Simulation summary

Pb2CdS3 (No. 164) by DFT (r2SCAN) -> volume per atom 24.4 Å³/atom
AlSe (No. 160) by r2SCAN+D3(BJ) -> volume per atom 24.9 Å³/atom
La3SbAs2 (No. 71) by PET-OMAD-S (machine-learned potential) -> volume per atom 30.7 Å³/atom
CoIr3Sb4TeSe3 (R3) by PET-OMat-S (machine-learned potential) -> volume per atom 20.6 Å³/atom
Cu3PTe4 (No. 215) by DFT (LDA) -> volume per atom 25.0 Å³/atom
SbRhF6 (R-3) by hybrid DFT (HSE06) (remark: doubtful: it relaxed to a cell whose proportions differ from the given one's by over 8%) -> volume per atom 16.4 Å³/atom
half-Heusler TaRhSn by N12 -> volume per atom 19.1 Å³/atom
Cd3Be4S6Se (R3m) by DFT (r2SCAN) -> volume per atom 19.2 Å³/atom
rock-salt ScS, +1.2% axial strain in the [110] direction by DFT (LDA) -> volume per atom 16.6 Å³/atom; vs expt.: unstrained ScS (Fm-3m): volume = 17.23 Å³/atom (diffraction)
MgHgSe2 (C2/m) by MACE-MPA-0 (machine-learned potential) -> volume per atom 26.7 Å³/atom
Co3NiSi2 (No. 115) by PET-OMat-S (machine-learned potential) -> volume per atom 12.3 Å³/atom
Co2HfSi2 (I4/mmm), -3% biaxial strain in the (100) plane by PET-MAD-S 1.6 (machine-learned potential) -> volume per atom 12.6 Å³/atom
InSbTe2 (No. 123) by r2SCAN+D3(BJ) -> volume per atom 30.1 Å³/atom
Mg3Pd4In2 (No. 164) by BEEF-vdW -> volume per atom 17.9 Å³/atom
Ti3Pt (Pm-3n) by BLYP -> volume per atom 16.7 Å³/atom; vs expt.: volume = 15.91 Å³/atom (diffraction)
γ′-TaCo3 by PET-MAD-S 1.6 (machine-learned potential) -> volume per atom 11.7 Å³/atom; vs expt.: volume = 12.36 Å³/atom (diffraction)
Mg3VRh4 (P4/mmm) by r2SCAN+rVV10 -> volume per atom 14.1 Å³/atom
In5Ga2Sb3As4 (R3m) by DFT (PBEsol) -> volume per atom 29.3 Å³/atom
Au2SnCuIn2 (C2) by MACE-MPA-0 (machine-learned potential) -> volume per atom 21.0 Å³/atom
Pd2AgCu3 (No. 123) by r2SCAN+SOC -> volume per atom 13.6 Å³/atom
SnHfO3 (No. 160), -3% equibiaxial strain in (0001) by mBEEF -> volume per atom 13.8 Å³/atom
Si2Te (Cmcm), at 8 GPa by optB88-vdW -> volume per atom 22.8 Å³/atom
Na2LiWO3F3 (No. 146) by hybrid DFT (HSE06) -> volume per atom 12.6 Å³/atom
antiperovskite Gd3AlC by SevenNet-0 (machine-learned potential) -> volume per atom 24.1 Å³/atom